First-principles data

According to LDA (VWN), orthorhombic Li2SrAsH (Cmcm) has a calculated minimum direct band gap of 1.399 eV. According to GGA-PBEsol, hexagonal magnesium boron nitride (P63/m) has a calculated minimum direct band gap of 2.507 eV. At the HSE level, rhombohedral MgBe2Zn2S5(11-20) (R3m) (film thickness 7.3 Å) shows a calculated minimum direct band gap of 4.157 eV. According to GW (G₀W₀@r²SCAN), a two-dimensional crystal of orthorhombic Ge2SeTe (Pmc21) (2 monolayers) (remark: doubtful: the cells may differ in a second way, such as a distortion that only some of them made, so their differences needn't come from the stated change) has a calculated minimum direct band gap of 0.960 eV. At the HSE level, cubic ZrNH(110) (F-43m) (film thickness 5.3 Å) shows a calculated minimum direct band gap of 1.970 eV. At the r²SCAN+rVV10 level, a two-dimensional crystal of monoclinic TiSnPtS6 (Cm) (2 monolayers) shows a calculated minimum direct band gap of 1.091 eV. According to LDA, monoclinic InSbSTe2 (Pm) has a calculated minimum direct band gap of 0.491 eV. When bulk In2S3 (β, I41/amd) is measured, the smallest direct gap is 2.03 eV (300 K, optical). According to HSE06+D3, a two-dimensional crystal of orthorhombic indium(III) sulfide (Cmc21) (1 layer thick) has a calculated minimum direct band gap of 2.964 eV. At the evGW0@r²SCAN level, a film, in (010) orientation, of IrAsTe (t ≈ 12 Å, outermost Te atoms replaced with Se) shows a calculated minimum direct band gap of 1.419 eV. Experimentally, bulk AgGaO2 (β, cristobalite structure, Pna21) has a band gap of 2.18 eV. At the HSE level, the (010) surface of AgGaO2 (Pna21) (10.6 Å film) shows a calculated minimum direct band gap of 2.039 eV. At the HISS level, tetragonal SrLa2S2F4(100) (I4/mmm) (film thickness 6.0 Å) shows a calculated minimum direct band gap of 2.680 eV. As measured, bulk BaZrO3 (cubic perovskite, Pm-3m) has a smallest direct gap of 4.86 eV (UV-visible transmittance). According to HSE, rhombohedral BZO(11-20) (R-3c) (film thickness 5.9 Å) has a calculated minimum direct band gap of 4.826 eV. According to HSE, monoclinic Mg5CdS6(010) (C2/m) (film thickness 5.5 Å) has a calculated minimum direct band gap of 1.229 eV. According to HISS+SOC, a two-dimensional crystal of monoclinic Sb2SSeI2 (Pm) (3 monolayers) has a calculated minimum direct band gap of 1.627 eV and a hole effective mass (harmonic mean over directions) of 0.974 mₑ. According to r²SCAN+rVV10, a two-dimensional crystal of monoclinic GaAl2Te3 (C2/m) (2 monolayers) has a calculated minimum direct band gap of 1.930 eV. At the HSE03 level, the (010) surface of CsRbPdS2 (Imm2) (11.0 Å film) shows a calculated minimum direct band gap of 1.634 eV. When LiGaO2 (Pna21) is measured, the band gap is 5.2 eV. According to HSE, LiGaO2 (I-42d) has a calculated minimum direct band gap of 5.075 eV. According to HISS, trigonal UBi2O6(11-20) (P-3m1) (film thickness 5.8 Å) has a calculated minimum direct band gap of 3.982 eV. At the HSE level, the (010) surface of ScBi2S4Cl (C2/m) (9.8 Å film) shows a calculated minimum direct band gap of 1.831 eV. At the HSE12 level, Cu2InAlSe4 (I-42m) shows a calculated minimum direct band gap of 1.554 eV. According to HSE, trigonal SrCu2Se2(11-20) (P-3m1) (film thickness 6.2 Å) has a calculated minimum direct band gap of 1.882 eV. According to r²SCAN+D4, monoclinic RbAuSeS2(010) (C2/c) (film thickness 12.4 Å) has a calculated minimum direct band gap of 2.137 eV. According to evGW0@PBEsol, trigonal RhTeBr (P3m1) has a calculated minimum direct band gap of 1.729 eV. At the revTPSS level, orthorhombic Pb2SnS3 (Pmmn) shows a calculated minimum direct band gap of 0.794 eV. According to HSE, monoclinic Y2Sc2AlN5(100) (C2/m) (film thickness 14.1 Å) has a calculated minimum direct band gap of 0.475 eV. At the HSE03+SOC level, the (110) surface of In2SnS (I-42d) (4.4 Å film) shows a calculated minimum direct band gap of 1.720 eV. At the HSE06+D3 level, a sheet of InGa5TeSe5 (Cm) (1 layer) shows a calculated minimum direct band gap of 2.591 eV. At the HSE level, rhombohedral LaZnPS(11-20) (R-3m) (film thickness 8.6 Å) shows a calculated minimum direct band gap of 2.291 eV. At the vdW-DF3-opt2 level, orthorhombic RbBaBr3(100) (Pmmn) (film thickness 4.9 Å) shows a calculated minimum direct band gap of 3.798 eV. According to HSE, orthorhombic InGa4As4Sb(010) (Imm2) (film thickness 8.3 Å) has a calculated minimum direct band gap of 1.329 eV. According to TASK, rhombohedral MgCdS2(11-20) (R3m) (film thickness 6.1 Å) has a calculated minimum direct band gap of 3.855 eV. In the lab, Hf3N4 (I-43d) shows a band gap of 2.05 eV (soft X-ray absorption and emission spectroscopy). At the mTASK level, rhombohedral hafnium(IV) nitride (R-3m) shows a calculated minimum direct band gap of 2.428 eV.